{"compound": "LaPaNi₂Si₂", "space_group": "P3̄m1, trigonal", "method": "r2SCAN", "V/N [Å3/atom]": 19.1}
{"compound": "CoTe2", "space_group": "Pbcn", "method": "r2SCAN", "V/N [Å3/atom]": 22.3, "experiment": "CoTe2 (Pnnm): volume 21.60 Å³/atom (diffraction)"}
{"compound": "Ti3Ta13Hg4", "space_group": "Pmm2", "method": "PBEsol", "V/N [Å3/atom]": 17.9}
{"compound": "VIO₅", "space_group": "P2₁, monoclinic", "method": "r2SCAN+rVV10", "V/N [Å3/atom]": 13.1}
{"compound": "Ti2GeSi3", "space_group": "Pmma", "method": "r2SCAN", "V/N [Å3/atom]": 14.7}
{"compound": "Li₃La₃Sb₄", "space_group": "I4̄3d, cubic", "method": "r2SCAN", "V/N [Å3/atom]": 25.5}
{"compound": "Na₅In₂SbTe₄S₄", "space_group": "P2, monoclinic", "method": "r2SCAN", "V/N [Å3/atom]": 29.6}
{"compound": "Er₄Ir₃Pt₉", "space_group": "Pm3̄m, cubic", "method": "r2SCAN", "V/N [Å3/atom]": 16.6}
{"compound": "UTiNi₂H₆", "space_group": "Amm2, orthorhombic", "method": "r2SCAN", "V/N [Å3/atom]": 8.1}
{"compound": "V₂Si₄O₁₃", "space_group": "C2, monoclinic", "method": "r2SCANh", "V/N [Å3/atom]": 14.7}
{"compound": "Na₃Cu₂₆", "space_group": "P4/mmm, tetragonal", "method": "r2SCAN", "V/N [Å3/atom]": 14.1}
{"compound": "Hf₃GeSi₅", "space_group": "Cmcm, orthorhombic", "method": "r2SCAN", "V/N [Å3/atom]": 16.5}
{"compound": "LiTaTeO₆", "space_group": "P4₂nm, tetragonal", "method": "r2SCAN", "V/N [Å3/atom]": 11.2}
{"compound": "Li₈NbO₆", "space_group": "P1̄, triclinic", "method": "r2SCAN", "V/N [Å3/atom]": 8.6}
{"compound": "Li₂CuSiS₄", "space_group": "Pmn2₁, orthorhombic", "method": "r2SCAN", "V/N [Å3/atom]": 19.1}
{"compound": "Se₈S", "space_group": "C2, monoclinic", "method": "r2SCAN+rVV10", "V/N [Å3/atom]": 26.6}
{"compound": "Rb₃TaO₄", "space_group": "Pnma, orthorhombic", "method": "r2SCAN", "V/N [Å3/atom]": 21.8}
{"compound": "Nb₃Co₂Si", "space_group": "Fd3̄m, cubic", "method": "r2SCAN", "V/N [Å3/atom]": 14.4}
{"compound": "W₄PoTe₁₁O₄₈", "space_group": "P1̄, triclinic", "method": "r2SCANh", "V/N [Å3/atom]": 11.8}
{"compound": "NaCa₃AlAs₂Se₂", "space_group": "P2₁/c, monoclinic", "method": "r2SCAN+rVV10", "V/N [Å3/atom]": 24.3}
{"compound": "Lu₁₆NiTi₁₅O₅₆", "space_group": "R3̄m, rhombohedral", "method": "r2SCAN", "V/N [Å3/atom]": 11.3}
{"compound": "Zn2PtO4", "space_group": "P21/m", "method": "HSE06", "V/N [Å3/atom]": 11.2}
{"compound": "CaO", "space_group": "P4/mmm, tetragonal", "method": "r2SCAN", "V/N [Å3/atom]": 14.7, "experiment": "CaO (Fm-3m): volume 13.97 Å³/atom (293 K, diffraction)"}
{"compound": "Hf3Sn2B3", "space_group": "P-6m2", "method": "PBEsol", "V/N [Å3/atom]": 15.1}